{"formula": "ZnCl2 (zinc chloride)", "sg": "R-3m", "case": "nanosheet, 4-layer", "xc": "HSE06@PBE", "valence band maximum below the vacuum level [eV]": 8.84}
{"formula": "LiSrSb (lithium strontium antimonide)", "sg": "Pnma", "case": "(010) face, 7.1 Å thick", "xc": "LDA", "valence band maximum below the vacuum level [eV]": 3.52}
{"formula": "ZrSSe", "sg": "P63mc", "case": "nanosheet, 4-layer", "xc": "r2SCAN", "remark": "doubtful", "valence band maximum below the vacuum level [eV]": 5.95}
{"formula": "SnSiO4", "sg": "C2221", "case": "(110) surface, 10.2 Å film", "xc": "PBE", "valence band maximum below the vacuum level [eV]": 8.58}
{"formula": "β-GaSe", "sg": "P63/mmc", "case": "sheet, 4 layers", "xc": "PBE+D4", "valence band maximum below the vacuum level [eV]": 5.22, "measured": "GaSe (P-6m2): ionisation energy = 5.4 eV (ultraviolet photoemission in ultrahigh vacuum)"}
{"formula": "B3N2P", "sg": "P3m1", "case": "(11-20) surface, 5.5 Å film", "xc": "PBEsol", "valence band maximum below the vacuum level [eV]": 5.24}
{"formula": "CdSn2O3 (cadmium tin oxide)", "sg": "C2/m", "case": "(100) face, 9.1 Å thick", "xc": "PBE", "valence band maximum below the vacuum level [eV]": 4.49}
{"formula": "GaNbO4 (gallium niobium oxide)", "sg": "I-4m2", "case": "(100) face, 7.6 Å thick", "xc": "HSE06@PBE", "valence band maximum below the vacuum level [eV]": 8.41}
{"formula": "HgTe (mercury telluride)", "sg": "F-43m", "case": "(110) face, 7.1 Å thick", "xc": "HSE06", "valence band maximum below the vacuum level [eV]": 5.41, "measured": "HgTe (F-43m): ionisation energy = 5.5 eV (photoelectric threshold)"}
{"formula": "tetragonal ZrO2", "case": "(100) face, 9.0 Å thick", "xc": "PBEsol", "valence band maximum below the vacuum level [eV]": 5.15}
{"formula": "β-CuCl", "case": "(11-20) face, 5.6 Å thick", "xc": "PBE+D3(BJ)", "valence band maximum below the vacuum level [eV]": 5.47}
{"formula": "MoSeTe", "case": "neutral antisite tellurium on the selenium sublattice (TeSe) in a sheet, 36-atom simulation cell", "xc": "HSE06@PBE", "remark": "doubtful", "valence band maximum below the vacuum level [eV]": 5.51}
{"formula": "AlVO4 (aluminum vanadium oxide)", "sg": "I-4m2", "case": "(100) face, 5.5 Å thick", "xc": "PBEsol+U", "valence band maximum below the vacuum level [eV]": 7.36}
{"formula": "lime (CaO)", "case": "(110) face, 8.6 Å thick", "xc": "PBE+D3(BJ)", "valence band maximum below the vacuum level [eV]": 3.52}
{"formula": "Sc2InN3", "sg": "C2/m", "case": "(100) surface, 6.8 Å film", "xc": "PBE", "valence band maximum below the vacuum level [eV]": 3.88}
{"formula": "Al5GaP2As4", "sg": "Cm", "case": "(010) face, 18.0 Å thick", "xc": "RPBE", "valence band maximum below the vacuum level [eV]": 5.11}
{"formula": "hexagonal-diamond Ge", "case": "(10-10) face, hydrogen-terminated film, 13.8 Å thick", "xc": "PBEsol+D3", "valence band maximum below the vacuum level [eV]": 4.16}
{"formula": "AlB3P4", "sg": "C2/m", "case": "sheet, 1 layer", "xc": "rVV10", "valence band maximum below the vacuum level [eV]": 5.43}
{"formula": "ScN (scandium nitride)", "case": "(001) slab, ≈11 Å thick, Sc → Al substitution at the outermost Sc sites", "xc": "LDA", "valence band maximum below the vacuum level [eV]": 5.48}
{"formula": "SnCdTe2 (tin cadmium telluride)", "sg": "R-3m", "case": "(11-20) face, 4.5 Å thick", "xc": "PBE", "valence band maximum below the vacuum level [eV]": 4.93}
{"formula": "pyrite-type ZnSe2", "sg": "Pa-3", "case": "(110) face, 6.6 Å thick", "xc": "PBEsol", "valence band maximum below the vacuum level [eV]": 5.05}
{"formula": "Sc2AlN3 (scandium aluminum nitride)", "sg": "P-3m1", "case": "(10-10) face, 10.7 Å thick", "xc": "PBEsol", "valence band maximum below the vacuum level [eV]": 3.97}
{"formula": "BaSeS", "sg": "Cc", "case": "(010) face, 9.8 Å thick", "xc": "r2SCAN", "valence band maximum below the vacuum level [eV]": 4.54}
{"formula": "ordered Cd0.5Zn0.5Te", "sg": "I-42d", "case": "(110) face, 6.7 Å thick", "xc": "HSE06", "valence band maximum below the vacuum level [eV]": 5.72}
{"formula": "monoclinic NbAlO4", "sg": "C2/m", "case": "(100) face, 17.4 Å thick", "xc": "HSE06@PBE", "valence band maximum below the vacuum level [eV]": 8.93}
{"formula": "SnGe2S3Se3", "sg": "P31m", "case": "nanosheet, 2-layer", "xc": "LDA", "remark": "doubtful", "valence band maximum below the vacuum level [eV]": 5.85}
{"formula": "ZnO (zinc oxide)", "case": "(10-10) slab, ≈11-Å-thick layer", "xc": "optB88-vdW", "valence band maximum below the vacuum level [eV]": 6.07}
{"formula": "Ga2AlAs3 (gallium aluminum arsenide)", "sg": "P3m1", "case": "(11-20) face, 10.2 Å thick", "xc": "r2SCAN", "valence band maximum below the vacuum level [eV]": 5.33}
{"formula": "MoO3 (molybdenum oxide)", "case": "nanosheet", "xc": "SCAN", "valence band maximum below the vacuum level [eV]": 8.90}
{"formula": "ordered Mg0.5Zn0.5Te", "sg": "Pmn21", "case": "(100) face, 6.7 Å thick", "xc": "PBE", "valence band maximum below the vacuum level [eV]": 5.58}
{"formula": "B2 RbBr", "case": "(110) face, 11.5 Å thick", "xc": "PBE+D4", "valence band maximum below the vacuum level [eV]": 5.13}
{"formula": "monoclinic NaOH", "sg": "P21/m", "case": "(010) surface, 6.8 Å film", "xc": "PBEsol", "valence band maximum below the vacuum level [eV]": 4.14}